DFT results

* Cs2GeBr3Cl2I (space group Cm): PBEsol a 10.44 Å, lattice parameter b 10.83 Å, lattice parameter c 7.499 Å, density 4.202 g/cm^3, nearest-neighbor distance averaged over all atoms 2.736 Å, interaxial angle β in the conventional cell 133.7 °
* Ga2Te3 (space group I41md): PBEsol a 7.652 Å, lattice parameter c 11.74 Å, density 5.045 g/cm^3, nearest-neighbor distance averaged over all atoms 2.596 Å; vs experiment: Ga2Te3 (sphalerite, F-43m): density = 5.75 g/cm³
* NaLi3Au4Br8 (space group R-3m), +2.4% biaxial strain parallel to (0001): HSE06 a 8.633 Å, lattice parameter c 22.72 Å, density 4.997 g/cm^3, nearest-neighbor distance averaged over all atoms 2.515 Å, d_min(Li–first shell) 2.792 Å, longest center-to-vertex distance in the Li coordination polyhedron 2.849 Å
* Na3TaF8 (space group C2/c), P = 8 GPa: r2SCAN a 11.01 Å, lattice parameter b 5.103 Å, lattice parameter c 10.52 Å, density 5.159 g/cm^3, nearest-neighbor distance averaged over all atoms 2.033 Å, d_min(Ta–first shell) 1.969 Å; vs experiment: Na3TaF8 (C2/c): a = 11.52, b = 5.38, c = 11.21 Å (X-ray diffraction, on the paper's own axes)
* Ti3Cu2Al4 (space group C2/m): r2SCAN a 9.327 Å, lattice parameter b 4.248 Å, lattice parameter c 7.900 Å, density 4.661 g/cm^3, nearest-neighbor distance averaged over all atoms 2.516 Å, interaxial angle β in the conventional cell 120.5 °
* C4N5Se3 (space group P-1), -2% biaxial strain in the (001) plane: r²SCAN+D3(BJ) a 4.188 Å, lattice parameter b 8.410 Å, lattice parameter c 10.26 Å, density 3.462 g/cm^3, nearest-neighbor distance averaged over all atoms 1.475 Å, d_min(C–first shell) 1.317 Å
* Mg2ScTaO6 (space group R3): r2SCAN a 5.202 Å, lattice parameter c 14.06 Å, density 5.602 g/cm^3, nearest-neighbor distance averaged over all atoms 1.994 Å
* Pb7STe6 (space group C2/m): r2SCAN a 15.15 Å, lattice parameter b 4.568 Å, lattice parameter c 13.68 Å, density 7.928 g/cm^3, nearest-neighbor distance averaged over all atoms 3.167 Å, interaxial angle β in the conventional cell 95.90 °
* Ga2Al2NAs3 (space group P3m1): r2SCAN a 3.794 Å, lattice parameter c 12.52 Å, density 4.598 g/cm^3, nearest-neighbor distance averaged over all atoms 2.255 Å
* Cr2Mn (space group C2/m): r2SCAN a 8.835 Å, lattice parameter b 2.801 Å, lattice parameter c 5.616 Å, density 8.011 g/cm^3, nearest-neighbor distance averaged over all atoms 2.405 Å, interaxial angle β in the conventional cell 108.6 °
* HfTi2Mo2N5 (space group R-3m): r2SCAN a 3.053 Å, lattice parameter c 37.76 Å, density 8.761 g/cm^3, nearest-neighbor distance averaged over all atoms 2.155 Å
* LaZn3Al (space group I4mm), P = 4 GPa: r2SCAN a 4.276 Å, lattice parameter c 10.28 Å, density 6.394 g/cm^3, nearest-neighbor distance averaged over all atoms 2.645 Å, d_min(Al–first shell) 2.472 Å, longest center-to-vertex distance in the Al coordination polyhedron 2.532 Å